Compound, Symmetry, Case, Method, Remark, Result, measured
CsRbH4N2, "Pm, monoclinic", -, RPA@r2SCAN, -, formation energy -0.3 eV per atom, -
NiGaAs, "P4/nmm, tetragonal", -, GAM, -, formation energy -0.2 eV per atom, -
Sr6SbAs2Br3, C2/m, -, r2SCAN meta-GGA, -, mean electronic relative permittivity 5.242; long-wavelength refractive index (mean over directions) 2.290, -
ScHfRh2, "Fm-3m, cubic", -, HSE06 hybrid DFT, -, density of states within about 0.2 eV of the Fermi level 0.648 states/eV per atom; mean Fermi velocity 5.348 10⁵ m/s, -
Sn3S5Se, "P31m, trigonal", -, PET-OMAD-S+D3(BJ) (machine-learned potential), -, elastic constant C44 16.11 GPa; Poisson's ratio (Hill average) 0.260, -
Be2Cd3Se2Te3, "Imm2, orthorhombic", under 2 GPa pressure, MACE-MPA-0 (machine-learned potential), -, volume 27 Å³ per atom, -
Sc2GaAlN4, "P2/m, monoclinic", [100] axis strained uniaxially by +2%, GGA-PBEsol, -, "energy relative to the unstrained cell 3.828 meV/atom; uniaxial stress, positive in tension 6.216 GPa", -
LiSr2AgO4, "P4/mmm, tetragonal", "uniaxial strain ∥ [001]: +3%, transverse dimensions constant", r2SCAN+rVV10, -, "energy relative to the unstrained cell 6.348 meV/atom; uniaxial stress, positive in tension 4.856 GPa", -
Zr3V3C5N, P4/mmm, -, HSE12, doubtful, spin polarisation near the Fermi level 39.43 %, -
B7P2N3Sb2, R3m, -, GFN1-xTB (tight binding), -, calculated band gap 0.0 eV, -
CuAlBr4, I-4, -, SOGGA, -, bulk modulus 9 GPa, -
Te2AsPSe, "C2/m, monoclinic", -, r2SCAN+D3(BJ), doubtful, hole mass (harmonic mean over directions) 0.248 m_e, -
Ta2RhCo, "P4/mmm, tetragonal", -, HSE06 hybrid DFT, doubtful, mean Fermi velocity 5.384 10⁵ m/s, -
InGaAsSb, "Pmm2, orthorhombic", [100] axis strained uniaxially by -3%, GGA-PBEsol, without LO-TO splitting, highest zone-center phonon 237 cm⁻¹, -
NbPt3, P4/mmm, -, HSE06 hybrid DFT, -, volume 16 Å³ per atom, NbPt3 (P21/m): volume 15.35 Å³/atom (diffraction)
Sc2AlSiGe, "Imm2, orthorhombic", -, r2SCAN meta-GGA, -, formation energy -0.7 eV per atom, -